| Compound | Space group | Method | Result | measured |
|---|---|---|---|---|
| Mo₄Li₃O₅N₃ | C2/m | r²SCANh | mean atomic volume 9.7 Å³ per atom | - |
| Mn₅CP₂ | Pnma | r²SCAN+rVV10 | theoretical density 6.37 g/cc; decomposition energy ΔEd (compound minus competing phases) 42 meV per atom; atomization energy per atom 4.43 eV atom⁻¹; electronic DOS g(EF) 0.07 per eV per atom | - |
| Cu3AlO6 | R-3m | r²SCAN | ΔEf -1.15 eV atom⁻¹ | - |
| SrCu3O3 | P1 | r²SCAN | theoretical density 5.46 g/cc; decomposition energy ΔEd (compound minus competing phases) 100 meV per atom; atomization energy per atom 4.37 eV atom⁻¹ | - |
| ordered Hg₀.₂Cd₀.₈Te | R3m | G0W0@HSE06 | minimum direct G0W0 band gap (HSE06 starting point) 1.31 eV; difference between the lowest direct and fundamental band gaps (E_dir − Eg) from G₀W₀ on top of HSE06 0.00 eV | Hg0.2Cd0.8Te (alloy, F-43m): band gap 1.05 eV (300 K, optical transmission) |
| TiFe₂O₅ | Cmcm | r²SCAN | mean atomic volume 11.3 Å³ per atom | volume 11.32 Å³/atom (diffraction) |
| Mn5NiSi6 | P21 | r²SCAN | highest magnetic moment on any atom 2.18 Bohr magnetons; Js 0.77 T; abs((N_↑ − N_↓)/(N_↑ + N_↓)) at EF 52 %; energy change from FM to the most stable non-FM ordering 16 meV per magnetic atom | - |
| InGe₃N₅ | Cc | r²SCAN | mean atomic volume 13.0 Å³ per atom | - |
| WAlN₃ | R-3 | r²SCAN | theoretical density 8.20 g/cc; decomposition energy ΔEd (compound minus competing phases) 174 meV per atom; atomization energy per atom 5.95 eV atom⁻¹ | - |
| Fe₂ThSiC | Cmcm | r²SCAN | theoretical density 8.57 g/cc; decomposition energy ΔEd (compound minus competing phases) -35 meV per atom; atomization energy per atom 5.94 eV atom⁻¹; electronic DOS g(EF) 0.14 per eV per atom | - |
| La3Rh2Pt | C2/c | r²SCAN | theoretical density 9.36 g/cc; decomposition energy ΔEd (compound minus competing phases) 18 meV per atom; atomization energy per atom 5.67 eV atom⁻¹; electronic DOS g(EF) 0.47 per eV per atom | - |
| PaNiSn | F-43m | r²SCAN | highest magnetic moment on any atom 0.58 Bohr magnetons; Js 0.15 T; abs((N_↑ − N_↓)/(N_↑ + N_↓)) at EF 29 %; energy change from FM to the most stable non-FM ordering 18 meV per magnetic atom | - |
| Mo₂Ca₃O₇ | Cc | r²SCAN+U | theoretical density 4.62 g/cc; decomposition energy ΔEd (compound minus competing phases) 10 meV per atom | - |
| BiNbSbSe6 | P1 | r²SCAN+rVV10 | ΔEf -0.51 eV atom⁻¹ | - |
| Ir₂MnO₅ | C2/m | r²SCAN+U | ΔEf -1.24 eV atom⁻¹ | - |
| Au₅Ge₂As₃ | P-1 | r²SCAN+rVV10 | theoretical density 11.01 g/cc; decomposition energy ΔEd (compound minus competing phases) 25 meV per atom; atomization energy per atom 3.68 eV atom⁻¹; electronic DOS g(EF) 0.17 per eV per atom | - |